compound & symmetry & case & theory & remark & calculated band gap [eV] & experiment \\
\hline
tetragonal TaVC$_2$(110) surface & #123 & 8.6 Å thick film & revPBE+SOC & - & 0.0 & - \\
rhombohedral GeSb$_2$Se$_4$ & #160 & - & hybrid DFT (HSE06) & doubtful: the step to a band edge, which was taken from another method's bands, may not hold here & 0.3 & - \\
zinc-blende GaN & F-43m & (110) surface, 9.7 Å film & PBE0@PBE & - & 3.3 & bulk GaN (zincblende, F-43m): band gap 3.3 eV (low temperature) \\
LiCuHf2Se5 & Cmcm & - & revPBE & - & 0.5 & - \\
rocksalt lead sulphide & - & - & DFT (LDA) & doubtful: the gap is so narrow that the bands may be crossed or inverted & 0.1 & band gap 0.41 eV (powder, diffuse reflectance) \\
rocksalt zirconium(III) nitride(001) surface & #225 & 4.6 Å thick film & revPBE & - & 0.0 & bulk ZrN (Fm-3m): band gap 0 eV (a metal, no gap) \\
rhombohedral ReAg$_2$Cl$_6$ & #148 & sheet, 1-layer-thick film & rev-vdW-DF2 & - & 0.7 & - \\
KNaAlGaTe4 & I222 & - & hybrid DFT (HSE06) & - & 1.5 & - \\
lead monotelluride (PbTe) & - & (010) film, roughly 8 Å in thickness, outermost Te sites occupied by S & HSEsol & - & 1.0 & - \\
monoclinic Hf$_2$ZrS$_6$ & #12 & - & HSE06@PBE & - & 1.7 & - \\
CdZnSSe & R3m & (11-20) surface, 8.2 Å film & HSE06@PBE & - & 2.6 & Cd0.5Zn0.5S0.5Se0.5 (wurtzite, P63mc): band gap 2.43 eV (film, 300 K, optical transmission) \\
trigonal In$_3$Ga$_9$TeSe$_2$S$_9$ & #157 & - & RPBE+D3 & - & 1.1 & - \\